Q: What does LDA give for N3 Sc1 Y2 (No. 71) (remark: doubtful: it includes the strain energy of another functional's geometry)?
A: The formation energy is -2.11 eV/atom.

Q: What does HSE06 give for a neutral Ba vacancy in Ag3 Ba2 Ga1 In4 (No. 115) (30-atom supercell, referenced to the pure elements) (remark: doubtful: it includes the strain energy of another functional's geometry)?
A: The formation energy is 3.18 eV.

Q: What does HSE12 give for silicon phosphide (SiP) (No. 160)?
A: The calculated band gap is 1.29 eV.
Experimentally, SiP (Cmc21) has a band gap of 1.71 eV.

Task: estimate the optB88-vdW result for Sc substituting for Zr (next to 2 Nb and 6 Rh) in Zr6NbRh5 (C2/m) (1 in 12) (remark: doubtful: it includes the strain energy of another functional's geometry).
Answer: substitution energy -0.25 eV

Task: estimate the BEEF-vdW result for Si-site Pb (9-fold site) in α-pentatantalum trisilicide (Pb doping level: 8.33%).
Answer: density of states within about 0.4 eV of the Fermi level 0.385 states/eV per atom

Task: estimate the PET-MAD-S 1.6 (machine-learned potential) result for the (101̄1) facet of AlB2-type yttrium disilicide (7.8 Å slab).
Answer: surface energy 0.68 J/m2

Task: estimate the PBEsol result for Y-site Sr in H6 Rh1 Y1 (No. 166) (1 out of 8).
Answer: substitution energy 1.64 eV

Q: What does HSE06 give for Hf3 In3 Ti2 (No. 193)?
A: The density of states within about 0.4 eV of the Fermi level is 0.728 states/eV per atom.

Task: estimate the r2SCAN result for the (010) facet of Ru1 Si2 Sr1 (No. 11) (8.1 Å slab).
Answer: surface energy 1.22 J/m2

Q: What does PET-OMat-S (machine-learned potential) give for C1 Cr3 N1 (No. 63)?
A: The volume is 8.8 Å³/atom.

Task: estimate the mBEEF result for Hf-site Bi (site 2 of 4) in C2 Hf4 N5 Ti3 (No. 160) (Bi doping level: 25%).
Answer: density of states within about 0.4 eV of the Fermi level 0.243 states/eV per atom

Task: estimate the PBEsol result for As1 Au1 Te1 (No. 12).
Answer: formation energy 0.02 eV/atom

Task: estimate the BLYP result for Sc2ZnAl3 (Pmm2) (remark: doubtful).
Answer: density of states within about 0.4 eV of the Fermi level 0.555 states/eV per atom

Task: estimate the HSE06 result for Mo-site W in Mo1 Pd6 Zn1 (No. 123) (1 out of 4).
Answer: substitution energy -0.13 eV

Q: What does WC give for the (100) facet of Cd1 Ge1 K2 Se4 (No. 121) (11.9 Å slab)?
A: The ionization potential is 5.56 eV.

Task: estimate the r2SCAN result for Ge-site Au in rhombohedral germanium telluride (1 out of 16) (remark: doubtful).
Answer: substitution energy 0.46 eV

Task: estimate the r2SCAN result for the (110) facet of Ag4 Sb1 Se4 (No. 12) (7.4 Å slab).
Answer: ionization potential 5.59 eV

Q: What does r2SCAN give for the (112̄0) facet of Ni6 Pd1 (No. 166) (6.3 Å slab)?
A: The surface energy is 2.18 J/m2.

Task: estimate the PBEsol result for Ge2 Ni1 Ti1 (No. 129).
Answer: density of states within about 0.2 eV of the Fermi level 0.753 states/eV per atom, shear modulus (Hill average) 76.99 GPa, Young's modulus (Hill average) 194.2 GPa, elastic constant C11 224.5 GPa, elastic constant C12 94.84 GPa and elastic constant C13 95.40 GPa

Task: estimate the PET-OMat-S+D3(BJ) (machine-learned potential) result for a neutral S vacancy in ordered WS₀.₅Se₁.₅ (No. 25) (24-atom supercell, referenced to the pure elements).
Answer: formation energy 3.81 eV

Q: What does PBEsol give for ZnO (I4/m)?
A: The formation energy is -1.36 eV/atom.
As measured, ZnO (hexagonal, P63mc) has a formation enthalpy of -350.5 kJ/mol (298 K).

Q: What does AM05 give for Ge substituting for Si in Fe2Al3Si (Fd-3m) (1 in 4)?
A: The density of states within about 0.4 eV of the Fermi level is 0.603 states/eV per atom.

Task: estimate the HSE06 result for Zr-site Ag in Ruddlesden-Popper Ba₂ZrO₄ (No. 139) (1 out of 5) (remark: doubtful: it includes the strain energy of another functional's geometry).
Answer: substitution energy 12.75 eV

Task: estimate the r2SCAN result for vanadium-site Mn (site 1 of 3) in Al2 N6 Ti5 V3 (No. 156) (Mn doping level: 16.7%) (remark: doubtful: the cells may be in different spin or electronic states, so their differences needn't come from the stated change).
Answer: density of states within about 0.4 eV of the Fermi level 0.459 states/eV per atom

Q: What does SOGGA give for the (001) surface of Rh4Co (C2/m) (5.6 Å film)?
A: The magnetic moment is 0.58 μB/atom.

Q: What does HSE06 give for Zn-site Al (site 1 of 2) in ordered Mg₀.₅Zn₀.₅Se (No. 8) (+0.8% (101̄0) biaxial strain ({211} of the parent cubic lattice), 1 out of 8 replaced)?
A: The calculated widest gap near the Fermi level is 2.403 eV and the calculated gap between filled and empty levels is 0.000 eV.

Task: estimate the PBEsol result for Se-site I in Cd1 Se1 Te5 Zn5 (No. 156) (1 out of 4).
Answer: substitution energy 1.31 eV

Task: estimate the HSE06 result for the (112̄0) facet of Cu2 Ni3 Ru1 (No. 156) (6.3 Å slab).
Answer: magnetic moment 0.55 μB/atom

Task: estimate the PBEsol result for Tl-site Hg (site 1 of 2) in ordered Cs₀.₅Rb₀.₅TlI₂ (No. 10) (1 out of 8).
Answer: substitution energy 1.62 eV

Q: What does PBEsol give for the (100) facet of Nb6 Rh1 W1 (No. 139) (6.8 Å slab)?
A: The work function is 4.50 eV.

Task: estimate the HSE06 result for a sheet of Bi2 Ga1 Sb1 Te6 (No. 6) (1L).
Answer: calculated band gap 0.57 eV

Q: What does HISS give for Au1 Ta8 (No. 12)?
A: The density of states within about 0.4 eV of the Fermi level is 0.609 states/eV per atom.